Computed values

[r2SCAN] rubidium peroxide [I41/amd, no. 141]: average volume per atom = 27.9 Å³/atom
[r2SCAN+rVV10] Cu2 Mn1 Te2 [R-3m, no. 166]: average volume per atom = 23.2 Å³/atom
[r2SCAN] CsBeCl3 [Pm-3m]: average volume per atom = 22.4 Å³/atom
[r2SCAN] Au1 Ba1 Cu1 O4 [C2/m, no. 12]: average volume per atom = 16.6 Å³/atom
[r2SCAN+U] Cs3 Ni1 O4 [P-1, no. 2]: average volume per atom = 22.6 Å³/atom
[r2SCAN] Cs2Rb2Al5F19 [P4/mmm]: average volume per atom = 14.2 Å³/atom
[PBE] Eu1 Ni5 P3 [Cmcm, no. 63]: average volume per atom = 13.5 Å³/atom
[r2SCAN+U] Li3Mn2(PO4)3 [Cc]: average volume per atom = 10.8 Å³/atom
[r2SCAN+rVV10] Li10 S7 Tl2 [R3m, no. 160]: average volume per atom = 18.0 Å³/atom
[HSE06+D3] I7 Nb3 Te1 [P3m1, no. 156]: average volume per atom = 29.8 Å³/atom
[r2SCAN+U+rVV10] Cl6 Tc1 W1 [C2, no. 5]: average volume per atom = 23.1 Å³/atom
[r2SCAN] Al1 Ir1 Nb6 [Pm-3, no. 200]: average volume per atom = 17.2 Å³/atom
[r2SCAN] Ba1 C2 O6 Ra1 [R3m, no. 160]: average volume per atom = 15.7 Å³/atom
[PBEsol] K1 Mn1 O2 [Pmn21, no. 31]: average volume per atom = 13.0 Å³/atom
[r2SCAN] Ba1 Ge6 [Im-3m, no. 229]: average volume per atom = 25.4 Å³/atom [experiment: Ba1 Ge6 (Cmcm): volume 22.73 Å³/atom (293 K, diffraction)]
[r2SCAN] Co3 Ta7 [P6/mmm, no. 191]: average volume per atom = 15.7 Å³/atom
[r2SCAN] As1 Pd1 U1 [P63/mmc, no. 194]: average volume per atom = 21.2 Å³/atom
[r2SCAN+rVV10] B1 Ta2 Te2 [P-3m1, no. 164]: average volume per atom = 20.5 Å³/atom
[r2SCAN] Na2Ni3In7 [P-3m1]: average volume per atom = 21.8 Å³/atom
[r2SCAN+rVV10] Cs1 I9 Sr2 Tl4 [Cm, no. 8]: average volume per atom = 43.5 Å³/atom
[r2SCAN] La2 Ni1 O6 Rh1 [P21/c, no. 14]: average volume per atom = 12.2 Å³/atom
[r2SCAN+rVV10] Cl1 Rh1 Te1 [P63mc, no. 186]: average volume per atom = 23.2 Å³/atom
[r2SCAN] KAg2Bi [Cmmm]: average volume per atom = 35.2 Å³/atom
[r2SCAN+rVV10] Br2 Lu1 Rb1 Se1 [Pnma, no. 62]: average volume per atom = 31.6 Å³/atom
[HSEsol] CuBS2 [Pna21]: average volume per atom = 13.9 Å³/atom
[r2SCAN+rVV10] MgScReO6 [P-1]: average volume per atom = 12.6 Å³/atom
[HSEsol] Li1 Mg1 P1 [P-43m, no. 215]: average volume per atom = 17.9 Å³/atom
[r2SCAN] Fe4 P3 Si1 [Pm, no. 6], non-spin-polarized: average volume per atom = 11.0 Å³/atom
[r2SCAN+U+rVV10] double perovskite Cs2NaFeCl6 [Fm-3m]: average volume per atom = 27.1 Å³/atom [experiment: volume 27.64 Å³/atom (300 K, diffraction)]
[r2SCAN] Ir2BeZn [P4/mmm]: average volume per atom = 12.2 Å³/atom
[r2SCAN] C3 Co2 Cu1 N3 [Cmc21, no. 36]: average volume per atom = 11.4 Å³/atom
[r2SCAN] Ag1 Ba1 Sn1 [P-6m2, no. 187]: average volume per atom = 30.9 Å³/atom